## HfGe (hafnium germanide) (Cmcm, No. 63)
rSCAN results
remark: doubtful: it includes the strain energy of another functional's geometry
heat of formation: -0.58 eV per atom

## MnP-type PtGe (Pnma)
DFT-PBE results
heat of formation: -0.48 eV per atom
observed: formation enthalpy -91 kJ/mol (by direct synthesis calorimetry)

## K2AgGaF6 (potassium silver gallium fluoride) (Fm-3m, No. 225)
DFT-PBE results
remark: doubtful: it includes the strain energy of another functional's geometry
heat of formation: -2.39 eV per atom

## InAu3O2 (indium gold oxide) (Pmma, No. 51)
DFT-PBEsol results
remark: doubtful: it includes the strain energy of another functional's geometry
heat of formation: -0.06 eV per atom

## Li2PdO2 (lithium palladium oxide) (Immm, No. 71)
DFT-PBE results
heat of formation: -1.39 eV per atom

## LaLuO3 (lanthanum lutetium oxide) (P2_1/m, No. 11)
DFT-PBE results
heat of formation: -3.51 eV per atom

## ordered Sb2Se0.75Te0.25 (P3m1, No. 156)
PET-OMAD-S (machine-learned potential) results
remark: doubtful: it includes the strain energy of another functional's geometry
heat of formation: -0.10 eV per atom

## NaCu7O4 (sodium copper oxide) (C2/m, No. 12)
DFT-PBEsol results
heat of formation: -0.50 eV per atom